Calculated properties

PET-OMat-S (machine-learned potential) predicts that PdTiZn2 in P4/mmm, tetragonal has a ΔEf of -0.3 eV per atom.
PW91 predicts that wurtzite MgTe has a ΔEf of -0.9 eV per atom. In experiments on it, the formation enthalpy is -208 kJ/mol, or -1.08 eV/atom (powder, tabulated experimental enthalpy).
WC predicts that C7Ge in P-43m, cubic (remark: doubtful: it includes the strain energy of another functional's geometry) has a ΔEf of 0.7 eV per atom.
DFT (PBEsol) gives ordered Sn0.25Si0.75 in P3m1, trigonal a ΔEf of 0.1 eV per atom.
PET-MAD-S 1.6 (machine-learned potential) predicts that ordered GaSb0.75P0.25 in P-43m, cubic has a ΔEf of -0.3 eV per atom.
MACE-MPA-0 (machine-learned potential) predicts that AsLi4P3Zn4 in P-43m, cubic has a ΔEf of -0.5 eV per atom.
DFT (PBE) predicts that CNb4P7Ta4 in Imm2, orthorhombic has a ΔEf of -0.8 eV per atom.
DFT (r2SCAN) predicts that O3Sc2 in R-3, rhombohedral (remark: doubtful: it includes the strain energy of another functional's geometry) has a ΔEf of -3.8 eV per atom. Measurements on O3Sc2 (Ia-3) find a formation enthalpy of -1910.6 kJ/mol, or -3.9604 eV/atom.
DFT (PBEsol) gives Lu3Sc5Te in P-62m, hexagonal (remark: doubtful: it includes the strain energy of another functional's geometry) a ΔEf of -0.3 eV per atom.
PET-OMat-S (machine-learned potential) predicts that FeNiSi2 in P2_1, monoclinic has a ΔEf of -0.5 eV per atom.
PW91 predicts that ordered Mn3Si0.75Ge0.25 in Pm-3m, cubic (remark: doubtful: it includes the strain energy of another functional's geometry) has a ΔEf of -0.2 eV per atom.
DFT-LDA predicts that a two-dimensional crystal of GeS4Se4Sn3 has a ΔEf of -0.3 eV per atom.